Calculated properties

At the r²SCAN level, Er2Ru3Si5 [Ibam] shows an average volume per atom of 16.0 Å^3/atom. At the r²SCAN level, Hf3Ti2Al [Cmmm] shows an average volume per atom of 19.6 Å^3/atom. At the r2SCAN+rVV10 level, C26H16F8P2 [P-1] shows an average volume per atom of 10.4 Å^3/atom. According to r2SCAN+rVV10, C13H17ClN4O4 [P2_1, #4] has an average volume per atom of 8.7 Å^3/atom. According to r²SCAN, Sc12In3Sn [P4/mmm, #123] has an average volume per atom of 23.1 Å^3/atom. According to r²SCAN, La2FeRu2 [Immm, #71] has an average volume per atom of 21.2 Å^3/atom. At the r2SCAN+rVV10 level, C16H12ClNO3 [P-1, #2] shows an average volume per atom of 9.8 Å^3/atom. According to r2SCAN+rVV10, C16H15N3O6 [P1, #1] has an average volume per atom of 8.6 Å^3/atom. In experiments on C16H15N3O6 (P1), the volume is 9.05 Å³/atom (193 K, diffraction).